Computed values

crystal; symmetry; method; volume [Å3/atom]; measured
HfPdZnIn; F-43m; r²SCAN; 17.5; -
FePtInO₆; P4₂nm; r²SCAN+U; 11.4; -
Ni₃Be₂Si₂; R3m; r²SCAN; 10.5; -
NaMgBeF₅; C2/c; r²SCAN; 11.1; -
C₅H₂F₄N₂; P2₁/c; r²SCAN+rVV10; 10.5; volume 11.61 Å³/atom (296 K, diffraction)
Ba₂YPoO₆; R-3; r²SCAN; 16.3; -
YSeF (yttrium selenide fluoride); P6₃/mmc; r²SCAN; 21.4; YSeF (Pnma): volume 21.28 Å³/atom (diffraction)
Na2BaTa2O7; I4/mmm; r²SCAN; 13.6; -
KRaUO₄; I4mm; r²SCAN+U; 18.9; -
Na₂LiPaSe₄; P2/m; r²SCAN+rVV10; 24.2; -
Ca₅Ag₂N₂; C2/m; r²SCAN+rVV10; 24.9; -
Y2Ge; P-62m; r²SCAN; 25.9; -
Na₃Ca₂ZrO₆; C2/m; r²SCAN; 13.2; -
ScTi4Ir5; P4/mmm; r²SCAN; 15.2; -
BaZnSe2; P42/m; r²SCAN+rVV10; 34.8; -
Na₂BaGdF₈; I-4m2; r²SCAN; 15.2; -